Computed values

We ran r2SCAN+rVV10 on CsAgHfTe2Se (P21/m) and found that its atomic volume is 31.2 A^3/atom.
We ran r2SCAN on BaPdGa (Pbcm) and found that its atomic volume is 24.8 A^3/atom.
When Co2MnPaO6 (P1) is calculated with r2SCAN+U, the atomic volume is 11.8 A^3/atom.
We ran r2SCAN on potassium thorium phosphate (KTh2(PO4)3) (C2/c) and found that its atomic volume is 13.5 A^3/atom. As measured, it has a volume of 13.34 Å³/atom (diffraction).